{"formula": "monoclinic InGaO3", "sg": "C2/m", "case": "(100) surface, 6.3 Å film", "xc": "GGA-PBEsol", "computed band gap [eV]": 1.97, "experiment": "bulk InGaO3 (β-Ga2O3 type, C2/m): band gap = 3.3 eV (approximate)"}
{"formula": "PtPdSi2", "sg": "Pmn21", "case": "(100) surface, 5.3 Å film", "xc": "PET-OMat-S (machine-learned potential)", "surface energy [J/m²]": 1.29}
{"formula": "In4Te3S", "case": "sheet", "xc": "GGA-PBE", "remark": "doubtful", "ionization energy [eV]": 5.48}
{"formula": "CsGaS2-mC16", "sg": "C2/c", "case": "(001) surface, 8.3 Å film", "xc": "HSE", "computed smallest direct gap [eV]": 3.615}
{"formula": "GaBP2", "sg": "P3m1", "xc": "MACE-MPA-0 (machine-learned potential)", "formation energy [eV per atom]": -0.12}
{"formula": "In2GaAlSb4", "sg": "P1", "case": "neutral Al vacancy, 32-atom cell, from the pure elements", "xc": "r2SCAN+D3(BJ)-ATM", "remark": "doubtful: it includes the strain energy of another functional's geometry", "formation energy [eV]": 2.81}
{"formula": "zinc-blende gallium nitride", "case": "(110) face, t_film = 7.9 Å", "xc": "r²SCAN", "electron affinity [eV]": 4.00, "experiment": "GaN (wurtzite, P63mc): electron affinity = 4.1 eV (298 K)"}
{"formula": "Hf₃ZrS₇Se", "sg": "#1", "case": "Nb_{Hf} (site 2 of 3), 1/6 substitution", "xc": "PBE+D3(BJ)", "lattice constant a [Å]": 3.597, "lattice constant b [Å]": 6.229, "lattice constant c [Å]": 12.12, "mean distance from the doped site to its 6 nearest neighbours [Å]": 2.501, "change in volume per atom [%]": -2.028}
{"formula": "D023 ZrAl3", "sg": "I4/mmm", "xc": "SevenNet-0 (machine-learned potential)", "volume [Å³ per atom]": 17.5, "experiment": "volume = 17.28 Å³/atom (diffraction)"}
{"formula": "ilmenite-type manganese metastannate", "case": "Sn_{Mn}⁰, 40-atom supercell", "xc": "revPBE", "net spin moment of the cell [μB]": 5, "largest spin moment on one atom [μB]": 4.548}
{"formula": "In2GaAlO6", "sg": "P-6m2", "case": "neutral Al-on-In antisite, 30-atom cell, from the pure elements", "xc": "GGA-PBEsol", "remark": "doubtful: it includes the strain energy of another functional's geometry", "formation energy [eV]": -2.80}
{"formula": "ScIn₂GaN₄", "sg": "#156", "xc": "HSE", "computed widest gap near the Fermi level [eV]": 1.724, "computed gap between filled and empty levels [eV]": 1.724}
{"formula": "aluminum chloride", "sg": "#12", "case": "V_{Cl}⁰ (site 1 of 2), 32-atom supercell at -1.5% (001) epitaxial strain", "xc": "PBE+D3(BJ)", "net spin moment of the cell [μB]": 1, "largest spin moment on one atom [μB]": 0.091}
{"formula": "HfZrSe₂Te₂", "sg": "#10", "case": "sheet, 1 monolayer", "xc": "PBE+D3(BJ)", "remark": "doubtful", "density of states within about 0.2 eV of the Fermi level [states/eV per atom]": 0.194}
{"formula": "open-framework silicon (Si24)", "case": "(001) face, H-capped slab of thickness 19.0 Å", "xc": "GGA-PBEsol", "computed band gap [eV]": 0.43, "experiment": "bulk Si (Si24, orthorhombic, Cmcm): band gap = 1.3 eV (direct, approximate value)"}
{"formula": "Ga₂NAs", "sg": "#160", "case": "(11-20) face, t_film = 7.3 Å", "xc": "GGA-PBE", "computed smallest direct gap [eV]": 0.579}